Computed values

Formula & Space group & experimental value & Method & Average volume per atom [Å^3/atom] \\
\hline
TiSe (titanium selenide) & Pnma & volume 17.56 Å³/atom (diffraction) & PET-MAD-S 1.6 (machine-learned potential) & 17.5 \\